Q: What does r2SCAN shifted to the HSE06 gap give for PbCrTcO6 (P312)?
A: The long-wavelength limit of the optical refractive index n_∞ is 3.74, the ε_inf is 14.0, the refractive index at a wavelength of 589 nm is 2.19, the Δn(λ → ∞) is 0.588, the birefringence at a wavelength of 589 nm is 1.834 and the direct optical absorption onset E_onset at 1 μm⁻¹ is 0.80 eV.

Q: What does r2SCAN+rVV10 shifted to the HSE06 gap give for K4Sn3Se8 (Ccce)?
A: The long-wavelength limit of the optical refractive index n_∞ is 2.35, the ε_inf is 5.54, the refractive index at a wavelength of 589 nm is 2.59, the Δn(λ → ∞) is 0.192, the birefringence at a wavelength of 589 nm is 0.253 and the direct optical absorption onset E_onset at 1 μm⁻¹ is 2.53 eV.

Task: estimate the r2SCAN+U shifted to the HSE06 gap result for Ca2FeTaO6 (P21/m).
Answer: long-wavelength limit of the optical refractive index n_∞ 2.11, ε_inf 4.44, refractive index at a wavelength of 589 nm 2.18, Δn(λ → ∞) 0.008, birefringence at a wavelength of 589 nm 0.018 and ν_d 21

Q: What does r2SCAN shifted to the HSE06 gap give for NaLaHgF6 (P3)?
A: The long-wavelength limit of the optical refractive index n_∞ is 1.62, the ε_inf is 2.63, the refractive index at a wavelength of 589 nm is 1.64, the Δn(λ → ∞) is 0.013, the birefringence at a wavelength of 589 nm is 0.014 and the ν_d is 56.

Task: estimate the r2SCAN+U shifted to the HSE06 gap result for K2Fe(SO4)F3 (Pbcn).
Answer: long-wavelength limit of the optical refractive index n_∞ 1.55, ε_inf 2.39, refractive index at a wavelength of 589 nm 1.57, Δn(λ → ∞) 0.032, birefringence at a wavelength of 589 nm 0.038 and ν_d 38

Q: What does r2SCAN shifted to the HSE06 gap give for NaNpN2 (C2/m)?
A: The long-wavelength limit of the optical refractive index n_∞ is 2.34, the ε_inf is 5.48, the refractive index at a wavelength of 589 nm is 2.46, the Δn(λ → ∞) is 0.696, the birefringence at a wavelength of 589 nm is 0.770 and the ν_d is 12.

Task: estimate the r2SCAN+U shifted to the HSE06 gap result for NaVO2 (C2/m).
Answer: long-wavelength limit of the optical refractive index n_∞ 2.01, ε_inf 4.03, refractive index at a wavelength of 589 nm 2.11, Δn(λ → ∞) 0.364, birefringence at a wavelength of 589 nm 0.527 and direct optical absorption onset E_onset at 1 μm⁻¹ 3.03 eV

Experimentally, HC(NH2)2SnI3 (Amm2) has an electronic permittivity of 8 (film, doped, Drude-Lorentz fit of mid-infrared reflectance near 1710 cm-1).
Task: estimate the r2SCAN shifted to the HSE06 gap result for alpha-HC(NH2)2SnI3 (Amm2).
Answer: long-wavelength limit of the optical refractive index n_∞ 2.50, ε_inf 6.27, refractive index at a wavelength of 589 nm 3.05, Δn(λ → ∞) 0.100, birefringence at a wavelength of 589 nm 0.113 and direct optical absorption onset E_onset at 1 μm⁻¹ 1.21 eV

Q: What does r2SCAN+rVV10 shifted to the HSE06 gap give for Ca5Sn3S11 (P-1)?
A: The long-wavelength limit of the optical refractive index n_∞ is 2.28, the ε_inf is 5.21, the refractive index at a wavelength of 589 nm is 2.41, the Δn(λ → ∞) is 0.081, the birefringence at a wavelength of 589 nm is 0.105 and the ν_d is 12.

Q: What does r2SCAN+rVV10 shifted to the HSE06 gap give for C14H15ClN4O (P-1)?
A: The long-wavelength limit of the optical refractive index n_∞ is 1.79, the ε_inf is 3.19, the refractive index at a wavelength of 589 nm is 1.84, the Δn(λ → ∞) is 0.273, the birefringence at a wavelength of 589 nm is 0.325 and the ν_d is 18.

Q: What does r2SCAN+rVV10 shifted to the HSE06 gap give for Al2GeTe4 (I-4)?
A: The long-wavelength limit of the optical refractive index n_∞ is 3.06, the ε_inf is 9.35, the refractive index at a wavelength of 589 nm is 3.42, the Δn(λ → ∞) is 0.261, the birefringence at a wavelength of 589 nm is 0.672 and the direct optical absorption onset E_onset at 1 μm⁻¹ is 1.88 eV.

Task: estimate the r2SCAN shifted to the HSE06 gap result for MgGe2Se3 (Immm).
Answer: long-wavelength limit of the optical refractive index n_∞ 4.48, ε_inf 20.0, refractive index at a wavelength of 589 nm 5.11, Δn(λ → ∞) 1.034, birefringence at a wavelength of 589 nm 0.094 and direct optical absorption onset E_onset at 1 μm⁻¹ 1.08 eV

Task: estimate the r2SCAN shifted to the HSE06 gap result for Cs2ZnO2 (P21/c).
Answer: long-wavelength limit of the optical refractive index n_∞ 1.82, ε_inf 3.32, refractive index at a wavelength of 589 nm 1.87, Δn(λ → ∞) 0.030, birefringence at a wavelength of 589 nm 0.032 and ν_d 21

Q: What does r2SCAN shifted to the HSE06 gap give for CrCoSi (Pnma)?
A: The long-wavelength limit of the optical refractive index n_∞ is 5.15, the ε_inf is 26.6, the refractive index at a wavelength of 589 nm is 5.18, the Δn(λ → ∞) is 0.079, the birefringence at a wavelength of 589 nm is 1.231 and the direct optical absorption onset E_onset at 1 μm⁻¹ is 0.90 eV.

Q: What does r2SCAN+rVV10 shifted to the HSE06 gap give for C5H4O2N2 (P21/m)?
A: The long-wavelength limit of the optical refractive index n_∞ is 1.74, the ε_inf is 3.03, the refractive index at a wavelength of 589 nm is 1.78, the Δn(λ → ∞) is 0.396, the birefringence at a wavelength of 589 nm is 0.427 and the ν_d is 29.

Q: What does r2SCAN+U+rVV10 shifted to the HSE06 gap give for Rb3K3FeBr8 (C2/m)?
A: The long-wavelength limit of the optical refractive index n_∞ is 1.63, the ε_inf is 2.64, the refractive index at a wavelength of 589 nm is 1.65, the Δn(λ → ∞) is 0.008, the birefringence at a wavelength of 589 nm is 0.009 and the ν_d is 34.

As measured, NaAl(CO3)(OH)2 (Imma) has a refractive index of 1.53 (dawsonite).
Q: What does r2SCAN shifted to the HSE06 gap give for NaAl(CO3)(OH)2 (Imma)?
A: The long-wavelength limit of the optical refractive index n_∞ is 1.53, the ε_inf is 2.35, the refractive index at a wavelength of 589 nm is 1.54, the Δn(λ → ∞) is 0.113, the birefringence at a wavelength of 589 nm is 0.120 and the ν_d is 73.

Q: What does r2SCAN shifted to the HSE06 gap give for BaTc2F11 (I4/mcm)?
A: The long-wavelength limit of the optical refractive index n_∞ is 2.55, the ε_inf is 6.52, the refractive index at a wavelength of 589 nm is 1.43, the Δn(λ → ∞) is 1.497, the birefringence at a wavelength of 589 nm is 0.402 and the direct optical absorption onset E_onset at 1 μm⁻¹ is 0.64 eV.

Q: What does r2SCAN shifted to the HSE06 gap give for Ce2Te4O11Cl2 (P-1)?
A: The long-wavelength limit of the optical refractive index n_∞ is 2.06, the ε_inf is 4.25, the refractive index at a wavelength of 589 nm is 2.17, the Δn(λ → ∞) is 0.178, the birefringence at a wavelength of 589 nm is 0.221 and the ν_d is 11.

Task: estimate the r2SCAN+rVV10 shifted to the HSE06 gap result for C10H9NO3 (P-1).
Answer: long-wavelength limit of the optical refractive index n_∞ 1.74, ε_inf 3.04, refractive index at a wavelength of 589 nm 1.78, Δn(λ → ∞) 0.322, birefringence at a wavelength of 589 nm 0.358 and ν_d 26

Q: What does r2SCAN shifted to the HSE06 gap give for Rb2NbOF5 (I4mm)?
A: The long-wavelength limit of the optical refractive index n_∞ is 1.52, the ε_inf is 2.30, the refractive index at a wavelength of 589 nm is 1.53, the Δn(λ → ∞) is 0.099, the birefringence at a wavelength of 589 nm is 0.107 and the ν_d is 59.

Q: What does r2SCAN+U+rVV10 shifted to the HSE06 gap give for CuFeICl3 (P1)?
A: The long-wavelength limit of the optical refractive index n_∞ is 2.22, the ε_inf is 4.92, the refractive index at a wavelength of 589 nm is 3.44, the Δn(λ → ∞) is 0.230, the birefringence at a wavelength of 589 nm is 1.015 and the direct optical absorption onset E_onset at 1 μm⁻¹ is 2.09 eV.

Task: estimate the r2SCAN shifted to the HSE06 gap result for NaRaIrH6 (F-43m).
Answer: long-wavelength limit of the optical refractive index n_∞ 1.89, ε_inf 3.56, refractive index at a wavelength of 589 nm 1.93, ν_d 30, direct optical absorption onset E_onset at 1 μm⁻¹ 4.86 eV and calculated energy difference ΔE (absorption onset minus band gap) 0.34 eV

Q: What does r2SCAN shifted to the HSE06 gap give for SrPb(OH)2Br2 (Cm)?
A: The long-wavelength limit of the optical refractive index n_∞ is 1.94, the ε_inf is 3.75, the refractive index at a wavelength of 589 nm is 1.99, the Δn(λ → ∞) is 0.095, the birefringence at a wavelength of 589 nm is 0.115 and the ν_d is 23.